Computed values

r2SCAN predicts that V2AlC MAX phase (P63/mmc) (-1% biaxial strain in the (11-20) plane) has a lowest optical phonon at the zone centre (negative if imaginary) of 115.1 cm⁻¹.

LDA gives ottemannite Sn2S3 (Pnma) (-1% biaxial strain in the (001) plane) a volume of 21.9 Å³ per atom. Experiment gives unstrained Sn2S3 (Pnma) a volume of 23.34 Å³/atom (diffraction).

r²SCAN+D3(BJ) gives cubic BaSrAgBi (F4̄3m, cubic) a computed band gap of 0.22 eV.

LDA gives orthorhombic MgY₃O (Pmmm, orthorhombic) a density of states within about 0.2 eV of the Fermi level of 0.834 states/eV per atom.

r2SCAN gives rhombohedral Zr₂InC (R3̄m, rhombohedral) a lattice constant a of 3.360 Å, a lattice constant c of 22.53 Å, a density of 6.995 g/cm³ and a mean distance to the nearest neighbour of 2.521 Å. In experiments on Zr2InC (P63/mmc), the density is 7.1 g/cm³ (theoretical density from lattice parameters).

r2SCAN gives monoclinic BiO₂ (C2/c, monoclinic) (uniaxial [100] strain of -1.6%) a lowest optical phonon at the zone centre (negative if imaginary) of 57.43 cm⁻¹.

r2SCAN predicts that orthorhombic Au₂CdGeSe₂Te₂ (Fmm2, orthorhombic) (in the Ag₂CdGeSe₂Te₂ lattice) (remark: without LO-TO splitting) has a highest zone-center phonon frequency of 222 cm⁻¹.

PBEsol gives RhPt5 (Cmmm) (-1.5% biaxial strain in the (010) plane) (remark: without LO-TO splitting) a highest zone-center phonon frequency of 214 cm⁻¹.